Calculated properties

compound	symmetry	case	theory	remark	result	experiment
vanadium dioxide	P63mc	-	BEEF-vdW	-	cell volume per atom 11.8 Å3/atom	VO2 (P21/c): volume 9.79 Å³/atom (diffraction)
RuTi3	Fm-3m	-	MACE-MPA-0 (machine-learned potential)	-	lowest optical phonon frequency at Γ (imaginary shown as negative) 130.8 cm-1	-
In5Zn	Cmmm	-	DFT-LDA	doubtful: it includes the strain energy of another functional's geometry	ΔH_f 0.08 eV per atom	-
Lu4SnN2S	P-6m2	-	AM05	-	cell volume per atom 17.3 Å3/atom	-
1T-niobium ditelluride	-	uniaxial [1-100] strain of -1%	SCAN	-	DOS within ~0.2 eV of E_F 0.632 states/eV per atom; average electron speed at the Fermi level 4.590 10⁵ m/s	-
Al4FeMn	P4/mmm	-	GGA-PBEsol	-	calculated bandgap energy 0.00 eV	-
Ir4SbAs3Se4	R3	-	r²SCAN	-	theoretical density 10.78 g/cc; mean nearest-neighbour distance 2.480 Å; cell length a 8.595 Å; lattice constant c 10.34 Å; avg. distance from Sb to its 4 NNs 2.558 Å; avg. distance from As to its 4 NNs 2.477 Å	-
MnIrCaSi2	I-4m2	-	MACE-MPA-0 (machine-learned potential)	-	lowest optical phonon frequency at Γ (imaginary shown as negative) 133.5 cm-1	-
Al2PtW	P4/mmm	-	mTASK	-	calculated bandgap energy 0.00 eV	-
Ga3In3SSe5	Cm	under biaxial strain of +0.5% in the (001) plane	rVV10	-	cell volume per atom 27.9 Å3/atom	-
W2Si3C5	P3m1	-	OFR2	-	DOS within ~0.2 eV of E_F 0.359 states/eV per atom	-
GaAgFr2F6	Fm-3m	under biaxial strain of -1.5% in the (111) plane	GGA-PBEsol	-	cell volume per atom 17.1 Å3/atom	-